DFT results

HSE06 predicts that rhombohedral ordered Hg0.4Cd0.6S0.8Se0.2 (space group R3m) (under biaxial strain of +3% in the (0001) plane) has a theoretical energy gap of 0.8 eV.
HSE06 predicts that KLaAg2I6 (space group R3) has a theoretical energy gap of 2.9 eV.
HSE06 predicts that tetragonal ScPt2Pd (space group P4/mmm) has a theoretical energy gap of 0.0 eV.
In experiments on Cu2CdGeS4 (orthorhombic wurtzite-like, Pmn21), the band gap is 2.05 eV (quoted from earlier experiment). r²SCANh gives kesterite copper cadmium germanium sulfide (space group I-4) a theoretical energy gap of 1.6 eV.
In the lab, unstrained CdSe (P63mc) shows a band gap of 1.74 eV (300 K). AM05 gives cubic cadmium selenide (space group Fm-3m) ((110) biaxial strain, ε∥ = +2.4%, ε⊥ = 0) a theoretical energy gap of 0.0 eV.
evGW@r²SCAN gives tetragonal CdSnZn2Te4 (space group I-4) (ε = +1.5% along [001], all other strain components zero) a theoretical energy gap of 1.2 eV.
HSE06 gives tetragonal Cs2MoOI5 (space group I4mm) (remark: not the ground state) a theoretical energy gap of 1.6 eV.
HSE06 gives trigonal ZrSn2O6 (space group P-31m) a theoretical energy gap of 5.0 eV.
When ZnSe0.5Te0.5 (alloy, F-43m) is measured, the band gap is 2.12 eV. PBEsol predicts that orthorhombic ordered ZnSe0.5Te0.5 (space group Pmmn) has a theoretical energy gap of 0.0 eV.
r²SCAN+D3(BJ)+SOC gives TiPdGe (space group P63/mmc) a theoretical energy gap of 0.0 eV.
In the lab, ZnTe (zincblende, F-43m) shows a band gap of 2.3 eV. HSE06 predicts that ZnTe (space group P63/mmc) has a theoretical energy gap of 0.0 eV.
EV93 predicts that tetragonal AuGaTe2 (space group I-42d) has a theoretical energy gap of 0.0 eV.
HSE06 predicts that monoclinic Sr2YAgSe4 (space group P2/m) (at 4 GPa) has a theoretical energy gap of 1.4 eV.
HSE06 gives Ca3SeC3 (space group P-6m2) (-0.75% uniaxial strain along [0001]) a theoretical energy gap of 1.9 eV.
HSE06 gives rhombohedral CsIrTe2 (space group R-3m) a theoretical energy gap of 1.6 eV.
CAM-B3LYP gives orthorhombic CdSn3O4 (space group Pmm2) a theoretical energy gap of 2.4 eV.
HSE06 predicts that tetragonal RhPdZnAl (space group P4mm) (at 3 GPa) has a theoretical energy gap of 0.0 eV.
HSE06+D3(BJ) predicts that trigonal ZrPt2SSe5 (space group P3m1) (uniaxial strain ε = +1.5% along [0001]) has a theoretical energy gap of 0.0 eV.
HSEsol+SOC gives monoclinic W2MoC2Si (space group Cm) a theoretical energy gap of 0.0 eV.
rev-vdW-DF2 gives GaBNAs (space group P-6m2) (remark: doubtful: the gap is so narrow that the bands may be crossed or inverted) a theoretical energy gap of 0.1 eV.
HSEsol+SOC predicts that LiYSe2 (space group I41/amd) has a theoretical energy gap of 2.1 eV.
SCAN0 predicts that Sc2InAl3N6 (space group P-3m1) has a theoretical energy gap of 3.4 eV.
LDA gives orthorhombic TaV2Mn (space group Immm) a theoretical energy gap of 0.0 eV.
GW (G0W0@PBE) predicts that CaSnF6 (space group P312) (at 16 GPa) has a theoretical energy gap of 9.7 eV.
LDA gives rhombohedral Hf2V3Rh (space group R-3m) a theoretical energy gap of 0.0 eV.
HSE06 predicts that monoclinic ordered Cd0.5Hg0.25Zn0.25Se (space group Cm) has a theoretical energy gap of 1.1 eV.
PBEsol gives orthorhombic Mo2Cu3Ag3 (space group Amm2) a theoretical energy gap of 0.0 eV.
GW (G0W0@PBEsol) predicts that rhombohedral ZnBi2ZrO6 (space group R3) has a theoretical energy gap of 4.0 eV.
HSE06 predicts that hexagonal V4ZnAlN2 (space group P-6m2) has a theoretical energy gap of 0.0 eV.
HSE06 predicts that SnSi5Ge4 (space group Imm2) has a theoretical energy gap of 0.9 eV.
DD-r²SCANH+SOC predicts that monoclinic ordered In0.75Al0.25Sb0.5As0.5 (space group C2) has a theoretical energy gap of 0.7 eV.
HSE06 gives cubic NbCo2Cu (space group Fm-3m) ((001) biaxial strain, ε∥ = +1.5%, ε⊥ = 0) a theoretical energy gap of 0.0 eV.